Calculated properties

Compound & Space group & System & Method & Cell volume per atom [Å^3/atom] & measured \\
\hline
VSi5C6 & P-4m2 & +2.25% [001] uniaxial strain & GFN1-xTB (tight binding) & 11.3 & - \\
NaInTe2 & I4/mcm & external pressure of 0.5 GPa & MACE-MPA-0 (machine-learned potential) & 31.7 & NaInTe2 (I4/mcm) at ambient pressure: volume 31.53 Å³/atom (diffraction) \\
Sn2PtS4Se2 & P3m1 & external pressure of 2 GPa & DFT (LDA) & 20.0 & - \\
ZrTa5C6 & P-3m1 & -1% [11-20] uniaxial strain & DFT-r2SCAN & 11.3 & - \\
TiBiSc2O6 & R3 & - & DFT-PBEsol & 12.3 & - \\
Ta2NbMoP4 & P3m1 & biaxial ε∥ = +1.5%, (0001) plane & DFT-r2SCAN & 15.8 & - \\
MoCoSi4 & R-3m & - & DFT-PBEsol & 14.0 & - \\
InSb & - & -1% [111] uniaxial strain & PET-MAD-S 1.6 (machine-learned potential) & 34.8 & unstrained InSb (F-43m): volume 34.12 Å³/atom (diffraction) \\
21R-SiC & R3m & -2% biaxial strain in the (0001) plane & PET-MAD-S 1.6 (machine-learned potential) & 10.0 & unstrained SiC (P3m1): volume 10.34 Å³/atom (diffraction) \\
hcp Y & P63/mmc & - & DFT-PBE & 32.8 & volume 33.18 Å³/atom (diffraction) \\
Ga2AlN3 & I-4m2 & - & DFT (LDA) & 10.9 & - \\
ordered W0.5Mo0.5Se2 & P-6m2 & - & rev-vdW-DF2 & 20.6 & - \\